First-principles data

Q: What does PET-OMAD-S (machine-learned potential) give for tetragonal Cd5S2SeTe2 (space group I-4m2)?
A: The elastic tensor component C44 is 20.97 GPa, the VRH Poisson's ratio is 0.362, the longitudinal wave speed cL in a polycrystal is 3.550 km s⁻¹, the transverse sound velocity vt of the polycrystalline aggregate is 1.651 km s⁻¹ and the Debye temperature from elastic wave velocities is 180.2 K.

Q: What does DFT-LDA give for rocksalt zirconium(III) nitride?
A: The elastic tensor component C44 is 130.5 GPa, the VRH Poisson's ratio is 0.249, the longitudinal wave speed cL in a polycrystal is 8.229 km s⁻¹, the transverse sound velocity vt of the polycrystalline aggregate is 4.758 km s⁻¹ and the Debye temperature from elastic wave velocities is 697.2 K.
In the lab, it shows a C44 of 138 GPa (295 K, neutron scattering), a Poisson's ratio of 0.25 and a Debye temperature of 515 K (calorimetric).

Q: What does PET-MAD-S 1.6 (machine-learned potential) give for AlInN2 (space group P4/mmm) (on the lattice of ScInN2)?
A: The elastic tensor component C44 is 168.6 GPa, the VRH Poisson's ratio is 0.228, the longitudinal wave speed cL in a polycrystal is 6.386 km s⁻¹, the transverse sound velocity vt of the polycrystalline aggregate is 3.793 km s⁻¹ and the Debye temperature from elastic wave velocities is 546.5 K.

Task: estimate the EAM (force field) result for hexagonal iron palladium (FePd) (space group P63/mmc).
Answer: elastic tensor component C44 36.26 GPa, VRH Poisson's ratio 0.367, longitudinal wave speed cL in a polycrystal 4.686 km s⁻¹, transverse sound velocity vt of the polycrystalline aggregate 2.145 km s⁻¹ and Debye temperature from elastic wave velocities 303.7 K